Computed values

According to optB88-vdW, Si4GeC2Sn (Pm) (+3% biaxial strain in the (100) plane) has an atomic volume of 18 Å³/atom.
According to PBEsol, Hg2GeSe4 (I-4) has an atomic volume of 26 Å³/atom. Experimentally, it has a volume of 25.93 Å³/atom (diffraction).
According to PBE, bcc Mo has a bulk elastic modulus of 257 GPa. Experiment gives it a bulk modulus of 272 GPa (body-centred cubic, XRD in diamond-anvil cell).
At the PBE+D3(BJ) level, WO3 (Ama2) (on the lattice of CrO3) (remark: without LO-TO splitting) shows a highest Γ-point phonon frequency of 1021 cm^-1.
According to PBE, rock-salt BaSe (Fm-3m) (+2.4% biaxial strain in the (001) plane) (remark: without LO-TO splitting) has a highest Γ-point phonon frequency of 110 cm^-1. In the lab, unstrained BaSe (Fm-3m) shows a highest zone-centre phonon of 100 cm⁻¹ (infrared reflection TO mode).
According to LDA, Mg5STe4 (R3m) has a formation energy per atom of -0.9 eV/atom.
According to PBE, Ce2ZrO6 (P-3m1) (+1.6% biaxial strain in the (0001) plane, other dimensions held) has a lowest zone-center optical phonon frequency (negative if imaginary) of -69.22 cm^-1, an average ε∞ of 7.506 and a long-wavelength refractive index n∞ averaged over polarisation directions of 2.740.
At the PBEsol level, Ag2PbSnS4 (C2/m) shows a cell length a of 12.48 Å, a b of 3.870 Å, a length of lattice vector c of 6.811 Å, a ρ of 6.892 g/cm^3, an average distance from each atom to its closest neighbor of 2.671 Å and a conventional unit cell angle β of 101.0 degrees.
According to MACE-MPA-0 (machine-learned potential), CoFeB (Ima2) (-0.8% biaxial strain in the (001) plane) has an atomic volume of 9 Å³/atom.
At the PBEsol level, Mo2N (P-31m) shows an atomic volume of 12 Å³/atom. Measurements on Mo2N (I41/amd) find a volume of 11.76 Å³/atom (diffraction).
According to PBEsol, Zn2HfSnO6 (R3) has an elastic stiffness coefficient c33 of 252.7 GPa, an elastic stiffness coefficient c44 of 76.53 GPa, a νH of 0.313, a polycrystalline longitudinal elastic wave velocity vl of 6.157 km s⁻¹, a vt (polycrystal) of 3.211 km s⁻¹ and a θD from the mean sound velocity of 475.5 K.
According to vdW-DF-cx, CsCl-type TaMo has an atomic volume of 16 Å³/atom.
At the MACE-MPA-0 (machine-learned potential) level, IrNiGeSi (Pmc21) shows an atomic volume of 14 Å³/atom.
At the r2SCAN level, GeSi7C8 (R3m) shows a formation energy per atom of -0.3 eV/atom.
According to PET-OMat-S (machine-learned potential), TiCoNiAl (P4mm) (remark: without LO-TO splitting) has a highest Γ-point phonon frequency of 363 cm^-1.
According to PBEsol0, Pb2SnO4 (P4_2/mbc) (+2.4% biaxial strain in the (100) plane) has a calculated Eg (direct) of 3.777 eV.